DFT results

CaZrSb2 (R3m, #160) | HSE06 (remark: without LO-TO splitting) | maximum zone-center phonon frequency (no LO-TO splitting) 203 cm-1
ZnScS2 (R-3m, #166) | PET-OMAD-S (machine-learned potential) (remark: without LO-TO splitting) | maximum zone-center phonon frequency (no LO-TO splitting) 316 cm-1
MoSi2-type Ti2Pd (I4/mmm), -1.5% biaxial strain in the (100) plane | PET-OMat-S (machine-learned potential) (remark: without LO-TO splitting) | maximum zone-center phonon frequency (no LO-TO splitting) 317 cm-1
half-Heusler ScAuPb | PBEsol (remark: without LO-TO splitting) | maximum zone-center phonon frequency (no LO-TO splitting) 184 cm-1
SnSSe (Cc) | PBEsol (remark: without LO-TO splitting) | maximum zone-center phonon frequency (no LO-TO splitting) 334 cm-1
Ca3MgCu2 (P4/mmm) | PBEsol (remark: without LO-TO splitting) | maximum zone-center phonon frequency (no LO-TO splitting) 209 cm-1
SrNiF6 (R-3m, #166), pressurized to 12 GPa | PBEsol (remark: without LO-TO splitting) | maximum zone-center phonon frequency (no LO-TO splitting) 674 cm-1
SnGeSi6 (Pmm2, #25) | LDA (remark: without LO-TO splitting) | maximum zone-center phonon frequency (no LO-TO splitting) 479 cm-1
TaNb2 (Cmmm) | r2SCAN (remark: without LO-TO splitting) | maximum zone-center phonon frequency (no LO-TO splitting) 207 cm-1
In2MnCdF6 (Fm-3m, #225) | MACE-MPA-0 (machine-learned potential) (remark: not the ground state; without LO-TO splitting) | maximum zone-center phonon frequency (no LO-TO splitting) 436 cm-1
VPt2Ag (P4/mmm) | PBEsol (remark: without LO-TO splitting) | maximum zone-center phonon frequency (no LO-TO splitting) 296 cm-1
Nb5Mo3 (P4/mmm, #123), +1% isotropic strain within the (100) plane | SevenNet-l3i5 (machine-learned potential) (remark: without LO-TO splitting) | maximum zone-center phonon frequency (no LO-TO splitting) 188 cm-1
wurtzite InP (P63mc, #186), -0.75% [1-100] uniaxial strain | Vashishta (force field) (remark: without LO-TO splitting) | maximum zone-center phonon frequency (no LO-TO splitting) 359 cm-1 [experiment: unstrained InP (zinc blende, F-43m): highest zone-centre phonon 302 cm⁻¹ (confocal micro-Raman)]
Ca2HfSnO6 (C2/m, #12) | MACE-MPA-0 (machine-learned potential) (remark: without LO-TO splitting) | maximum zone-center phonon frequency (no LO-TO splitting) 743 cm-1
alpha-quartz SiO2 (P3221), at 3 GPa | PET-OMAD-S (machine-learned potential) (remark: without LO-TO splitting) | maximum zone-center phonon frequency (no LO-TO splitting) 1115 cm-1 [experiment: SiO2 (P3221) at ambient pressure: highest zone-centre phonon 1157 cm⁻¹ (1.5 K, infrared reflectivity fit)]
Sr2RuHgO6 (C2/m, #12), in the unit cell of Sr2RuZnO6 | MACE-MPA-0 (machine-learned potential) (remark: without LO-TO splitting) | maximum zone-center phonon frequency (no LO-TO splitting) 708 cm-1
ZrPtSn (F-43m) | PBEsol (remark: without LO-TO splitting) | maximum zone-center phonon frequency (no LO-TO splitting) 193 cm-1
Mg2CdZnO4 (P-4m2, #115) | PET-OMat-S+D3(BJ) (machine-learned potential) (remark: without LO-TO splitting) | maximum zone-center phonon frequency (no LO-TO splitting) 611 cm-1
NbMo2 (Cmcm, #63), pressurized to 2 GPa | r2SCAN (remark: without LO-TO splitting) | maximum zone-center phonon frequency (no LO-TO splitting) 266 cm-1
RhNi2Zn3 (P4/mmm, #123) | HSE06 (remark: without LO-TO splitting) | maximum zone-center phonon frequency (no LO-TO splitting) 234 cm-1
La5Ag (P4/mmm, #123), +1% isotropic strain within the (110) plane | HSE12s (remark: without LO-TO splitting) | maximum zone-center phonon frequency (no LO-TO splitting) 92 cm-1
MoRu2 (Cmcm) | r2SCAN (remark: without LO-TO splitting) | maximum zone-center phonon frequency (no LO-TO splitting) 222 cm-1
1T-PdSe2, +2% [0001] uniaxial strain | HSE06 (remark: without LO-TO splitting) | maximum zone-center phonon frequency (no LO-TO splitting) 250 cm-1 [experiment: unstrained PdSe2 (orthorhombic puckered pentagonal layered, Pbca): highest zone-centre phonon 271.5 cm⁻¹ (300 K, Raman)]
TiTa3Nb2C3 (P3m1, #156) | PBEsol (remark: without LO-TO splitting) | maximum zone-center phonon frequency (no LO-TO splitting) 657 cm-1
La3CoSn (Pm-3m, #221) | HISS+SOC (remark: without LO-TO splitting) | maximum zone-center phonon frequency (no LO-TO splitting) 124 cm-1
AuGaS2 (Cc, #9) | PET-OMAD-S (machine-learned potential) (remark: without LO-TO splitting) | maximum zone-center phonon frequency (no LO-TO splitting) 393 cm-1
PbGe2Si5 (P3m1, #156) | r2SCAN (remark: without LO-TO splitting) | maximum zone-center phonon frequency (no LO-TO splitting) 467 cm-1
Zr3AlC (Pm-3m) | LDA (remark: without LO-TO splitting) | maximum zone-center phonon frequency (no LO-TO splitting) 621 cm-1
Pt3Mg2Cu (P-3m1) | HSE06 (remark: without LO-TO splitting) | maximum zone-center phonon frequency (no LO-TO splitting) 335 cm-1
Cs4Li4Te3S (I4mm, #107) | PBEsol (remark: without LO-TO splitting) | maximum zone-center phonon frequency (no LO-TO splitting) 339 cm-1
AgCuCo2O4 (P-6m2, #187), in the unit cell of AgCuFe2O4 | PET-OMat-S (machine-learned potential) (remark: without LO-TO splitting) | maximum zone-center phonon frequency (no LO-TO splitting) 650 cm-1
Mg2CdZnS4 (I-42m) | r2SCAN (remark: without LO-TO splitting) | maximum zone-center phonon frequency (no LO-TO splitting) 348 cm-1